First-principles data

revPBE+D3(BJ) run on tetragonal ZnLu2O4 in I4/mmm finished: average electron effective mass = 0.35 m_0
WC run on orthorhombic ScAlNb2O8 in C222 finished: calculated energy gap = 1.8 eV
GGA-PBE run on trigonal InBN2 in P3m1 finished: density = 5.941 g cm⁻³, average distance from each atom to its closest neighbor = 1.714 Å, length of lattice vector a = 3.082 Å, lattice parameter c = 5.221 Å, average distance from the B site to its 4 nearest neighbors = 1.759 Å
GGA-PBE run on monoclinic Pb2ZnS2Se in Cm, on the lattice of Pb2SnS2Se finished: average distance from each atom to its closest neighbor = 2.617 Å, average distance from the Zn site to its 6 nearest neighbors = 2.943 Å
GGA-PBEsol run on RhAl3 in Pm-3m finished: elastic tensor component C44 = 49.80 GPa, Poisson's ratio from the Hill-averaged bulk and shear moduli = 0.346, longitudinal wave velocity of the polycrystalline aggregate = 6.309 km/s, speed of sound (shear waves, polycrystal) = 3.064 km/s, ΘD (elastic) = 422.5 K
WC run on cubic Laves phase CaRh2, at 7.5 GPa finished: N(E) within ~0.2 eV of EF = 1.012 states/eV per atom
GGA-PBEsol run on YAlO3 in R-3 finished: volume = 11 Å³ per atom [measured: YAlO3 (P63/mmc): volume = 12.34 Å³/atom (diffraction)]
GGA-PBE run on monoclinic Pd2Ni2SiGe3 in Pm finished: volume = 15 Å³ per atom
GGA-PBE run on Cu3AsS4 in Pmn21, +1% biaxial strain in the (001) plane, other dimensions held finished: average distance from each atom to its closest neighbor = 2.306 Å, minimum distance from Cu to its nearest neighbors = 2.307 Å, longest center-to-vertex distance in the Cu coordination polyhedron = 2.347 Å
GGA-PBE run on orthorhombic Ti4MoCN4 in Imm2, +2.25% uniaxial strain along [010], other dimensions held finished: average distance from each atom to its closest neighbor = 2.129 Å, minimum distance from Mo to its nearest neighbors = 2.165 Å, longest center-to-vertex distance in the Mo coordination polyhedron = 2.186 Å
SevenNet-l3i5 (machine-learned potential) run on C15 LuAl2 finished: volume = 19 Å³ per atom
GGA-PBEsol run on cubic Pr2NiTiO6 in Fm-3m finished: density of states at the Fermi level = 2.375 states/eV per atom, largest local magnetic moment (spin contribution) = 2.037 Bohr magnetons
PET-OMAD-S (machine-learned potential) run on zinc-blende beryllium selenide in F-43m finished: volume = 17 Å³ per atom
GGA-PBE run on rhombohedral LaGa3B4O12 in R32 finished: ΔHf = -2.4 eV atom⁻¹
AM05 run on trigonal tin nitride (Sn3N4) in P31c finished: calculated minimum direct band gap = 0.356 eV [measured: Sn3N4 (γ, spinel, Fd-3m): band gap = 1.55 eV]
AM05 run on trigonal Pt2Ga3 in P-3m1 finished: N(E) within ~0.2 eV of EF = 0.223 states/eV per atom
GGA-PBE run on rhombohedral NaLiTa2O6 in R3 finished: ΔHf = -2.7 eV atom⁻¹
SevenNet-l3i5 (machine-learned potential) run on monoclinic ordered In0.2Al0.8Sb in Cm (remark: without LO-TO splitting) finished: highest optical phonon frequency at Γ = 275 cm^-1
r²SCAN run on LaRu2P2 in I4/mmm, +2.4% biaxial strain in the (110) plane, other dimensions held finished: calculated energy gap = 0.0 eV [measured: unstrained LaRu2P2 (I4/mmm): band gap = 0 eV (a metal, no gap)]
r²SCAN run on tetragonal MoAl3 in P4/mmm finished: N(E) within ~0.2 eV of EF = 0.441 states/eV per atom, mean carrier speed at the Fermi energy = 6.390 10⁵ m/s
GGA-PBE run on tetragonal PbTiO3 in P4mm, +1% biaxial strain in the (110) plane finished: volume = 14 Å³ per atom [measured: unstrained PbTiO3 (P4mm): volume = 12.62 Å³/atom (298 K, diffraction)]
GGA-PBE run on monoclinic Sb2RuFeO6 in C2/m finished: length of lattice vector a = 5.911 Å, lattice parameter b = 5.378 Å, lattice parameter c = 8.070 Å, density = 6.427 g cm⁻³, average distance from each atom to its closest neighbor = 2.005 Å, ∠(a, c) of the conventional cell = 90.03 deg
rigid-ion Morse (force field) run on monoclinic zirconia, -0.75% biaxial strain in the (010) plane finished: volume = 12 Å³ per atom [measured: unstrained ZrO2 (P21/c): volume = 11.72 Å³/atom (diffraction)]
GGA-PBE run on tetragonal KCu2Se2 in I4/mmm, at 1.5 GPa finished: N(E) within ~0.2 eV of EF = 0.568 states/eV per atom